{"compound": "monoclinic SrGeP2O8", "space_group": "C2/m, no. 12", "method": "r2SCAN+D3(BJ)", "theoretical Eg [eV]": 5.4}
{"compound": "rhombohedral SnPb3MgSe5", "space_group": "R3m, no. 160", "method": "PET-OMAD-S (machine-learned potential)", "remark": "without LO-TO splitting", "highest optical phonon frequency at Γ [1/cm]": 231}
{"compound": "La4NiAl3", "space_group": "Pmm2", "method": "GGA-PBEsol", "remark": "without LO-TO splitting", "highest optical phonon frequency at Γ [1/cm]": 341}
{"compound": "chalcopyrite CGSe", "system": "+0.8% uniaxial strain along [100]", "method": "r²SCAN", "E_strain [meV/atom]": 0.240, "uniaxial tensile stress (negative in compression) [GPa]": 0.446}
{"compound": "L12 Ni3Ge", "system": "-1.5% biaxial strain in the (111) plane", "method": "rSCAN", "remark": "doubtful: the average over energy may be far from the value at the Fermi level itself, and can even change the other way", "electronic density of states near the Fermi level (within about 0.2 eV) [states/eV per atom]": 0.561}
{"compound": "orthorhombic zirconium orthogermanate (ZrGeO4)", "space_group": "Cmmm, no. 65", "system": "at 2 GPa", "method": "N12", "average volume per atom [Å³ per atom]": 11, "measured": "ZrGeO4 (I41/a) at ambient pressure: volume 10.41 Å³/atom (diffraction)"}
{"compound": "orthorhombic Rh2TaB4", "space_group": "Immm, no. 71", "system": "-0.75% uniaxial strain along [001]", "method": "r²SCAN", "distance from B to its farthest first-shell neighbor [Å]": 1.842, "average strain perpendicular to the loading direction [%]": 0.222}
{"compound": "orthorhombic RhNi5Sc2B4", "space_group": "Cmmm, no. 65", "method": "r²SCAN", "density [g/cm³]": 6.843, "mean distance to the closest neighbouring atom [Å]": 2.201, "unit-cell parameter a [Å]": 4.825, "length of lattice vector b [Å]": 8.642, "c-axis length [Å]": 6.163, "average nearest-neighbor distance around Rh (CN = 4) [Å]": 2.166}